Simulation summary

Within HSE, trigonal BaSi2 (space group P-3m1, no. 164) (-1.5% biaxial strain in the (10-10) plane) is found to have a calculated band gap of 0.00 eV. In experiments on unstrained BaSi2 (orthorhombic BaSi2 type, Pnma), the band gap is 1.3 eV (300 K, indirect). Within SOGGA, RuCu4Al5 (space group P4/mmm) is found to have a calculated band gap of 0.00 eV. Within HSE12s, K2NaSbS2Se2 (space group Fmm2) is found to have a calculated band gap of 2.67 eV. Within HSE, rhombohedral InAlPAs (space group R3m, no. 160) is found to have a calculated band gap of 2.05 eV. orthorhombic Pb3O4 (space group Pbam, no. 55) was studied in HSE03, where its calculated band gap equals 1.68 eV. When Pb3O4 (red lead, P42/mbc) is measured, the band gap is 2.14 eV. wurtzite ZnSe (space group P63mc, no. 186) (+2% biaxial strain in the (11-20) plane, other dimensions held) was studied in DD-RSH-CAM, where its calculated band gap equals 2.60 eV. When unstrained ZnSe (wurtzite, P63mc) is measured, the band gap is 2.8 eV (0 K, direct). Within HSE, tetragonal Ti3WNi2 (space group P4/mmm, no. 123) is found to have a calculated band gap of 0.00 eV. SrCaSSe (space group R3m) was studied in HSE, where its calculated band gap equals 3.15 eV. Within GGA-PBEsol, tetragonal Al3PSb2 (space group I-4m2, no. 119) (at 3 GPa) is found to have a calculated band gap of 0.76 eV. Within DD-r²SCANH, orthorhombic MgCd5Te6 (space group C222, no. 21) (+4.5% shear strain between [010] and [001]) is found to have a calculated band gap of 2.03 eV. MgLa2YN (space group P4/mmm) was studied in AM05, where its calculated band gap equals 0.00 eV. orthorhombic Ti2IrSi5 (space group C222, no. 21) (on the lattice of Ti2IrAl5) was studied in HSE, where its calculated band gap equals 0.00 eV. Within PBE0, calcium ferrite-type SrIn2O4 (+1.6% biaxial strain in the (001) plane, other dimensions held) is found to have a calculated band gap of 3.95 eV. When unstrained SrIn2O4 (orthorhombic, Pnma) is measured, the band gap is 3.67 eV (powder, diffuse reflectance). Within HSE, orthorhombic Sc3Pt2Al (space group Immm, no. 71) (-1% biaxial strain in the (001) plane) is found to have a calculated band gap of 0.00 eV. rhombohedral Ca2PdSe (space group R-3m, no. 166) was studied in r²SCAN, where its calculated band gap equals 0.58 eV. Within HSE06+D3(BJ), monoclinic Bi4Se4Br3Cl (space group Cm, no. 8) is found to have a calculated band gap of 1.89 eV. Within DD-RSH-CAM+SOC, InSbF6 (space group C2/m) (+0.75% shear strain between [100] and [010]) (remark: doubtful: the cell may not be fully relaxed) is found to have a calculated band gap of 6.53 eV. tetragonal AlTaGe (space group P4/nmm, no. 129) (on the lattice of MgTaGe) was studied in HISS, where its calculated band gap equals 0.00 eV. Within GGA-PBEsol, tetragonal ZnAl2SiN4 (space group I-42m, no. 121) is found to have a calculated band gap of 3.22 eV. Within HLE17, tetragonal HfZrN2O (space group I4mm, no. 107) is found to have a calculated band gap of 2.03 eV. tetragonal NaScGeO4 (space group I-4, no. 82) was studied in HSE, where its calculated band gap equals 5.73 eV. Within GGA-PBEsol, tetragonal HfTiN2O (space group I4mm, no. 107) is found to have a calculated band gap of 0.95 eV. tetragonal TaIn3 (space group I4/mmm, no. 139) was studied in HSE, where its calculated band gap equals 0.00 eV. Within GGA-PBEsol, Mg3ZnSe4 (space group Amm2) (-1% biaxial strain in the (010) plane) is found to have a calculated band gap of 2.06 eV. rhombohedral MnFe2Pt (space group R-3m, no. 166) was studied in HSE (remark: not the ground state), where its calculated band gap equals 0.00 eV. Within HSE, tetragonal TaNbC2 (space group I41/amd, no. 141) is found to have a calculated band gap of 0.00 eV. rhombohedral VSe2 (space group R-3m, no. 166) (on the lattice of TaSe2) was studied in HSE06+D3(BJ), where its calculated band gap equals 0.00 eV. LaCuRhGe2 (space group I-4m2) was studied in optB88-vdW, where its calculated band gap equals 0.00 eV. tetragonal ScRhPt2 (space group P4/mmm, no. 123) (+2% uniaxial strain along [100], other dimensions held) was studied in HSE, where its calculated band gap equals 0.00 eV. Within HSE, RhPtCu4 (space group P4/mmm) is found to have a calculated band gap of 0.00 eV. trigonal In3AlAs2Bi2 (space group P3m1, no. 156) was studied in vdW-DF-cx, where its calculated band gap equals 0.00 eV. Within LDA, Ti6IrSb (space group Pm-3) is found to have a calculated band gap of 0.00 eV.